First-principles data

- tetragonal ScInAl$_{2}$N$_{4}$ (I$\bar{4}$), neutral missing N atom, 32-atom simulation cell: DFT-PBEsol (remark: doubtful) total spin moment m$_{s}$ of the cell 0.481 μ_B, maximum spin magnetic moment on a single atom 0.048 μ_B
- cubic La$_{3}$Pt$_{3}$Bi$_{4}$ (I$\bar{4}$3d), neutral missing La atom, 40-atom supercell, elemental reference states: DFT-r2SCAN formation enthalpy 4.75 eV
- (100)-oriented FeB-type TiSi surface (Pnma), 12.9 Å slab: DFT-PBEsol electron work function 2.98 eV
- hexagonal InN, neutral interstitial C, supercell size: 36 atoms, chemical potential limit: In-rich: DFT-r2SCAN formation enthalpy 4.30 eV
- altaite (PbTe), (001) surface plane, 9.6 Å slab: DFT-PBE electron affinity (EA) 3.68 eV [lab value: PbTe (Fm-3m): electron affinity 4.6 eV]
- NiCuAl2 (P4/mmm), (110) surface, 10.4 Å film: revPBE electron work function 4.57 eV
- (001)-oriented monoclinic LuTaO$_{4}$ surface (P2/c), 5.2 Å slab: HSE06@PBE calculated E$_{g}$ 5.04 eV
- (110)-oriented tetragonal TaRu$_{2}$Al surface (P4/mmm), 6.6 Å slab: DFT (LDA) electron work function 4.95 eV
- chalcopyrite ZnSnP2 (I-42d), (110) surface, 4.0 Å film: PBE0@PBE ionization potential 6.19 eV [lab value: ZnSnP2 (I-42d): ionisation energy 5.2 eV]
- (010)-oriented monoclinic ordered Sn$_{0.2}$Ge$_{0.8}$Te surface (Cm), 6.3 Å slab: DFT-PBEsol (remark: doubtful: the cell's symmetry or starting geometry may have kept it from a lower structure) calculated E$_{g}$ 0.34 eV
- monoclinic ordered GeTe$_{0.5}$Se$_{0.5}$ (Pm): PET-OMAD-S (machine-learned potential) B$_{0}$ 42 GPa [lab value: GeTe0.5Se0.5 (alloy, R3m): bulk modulus 43 GPa (synchrotron powder XRD in a diamond anvil cell)]
- NiO, isolated sheet: DFT-PBEsol magnetization M 0.52 Bohr magnetons per atom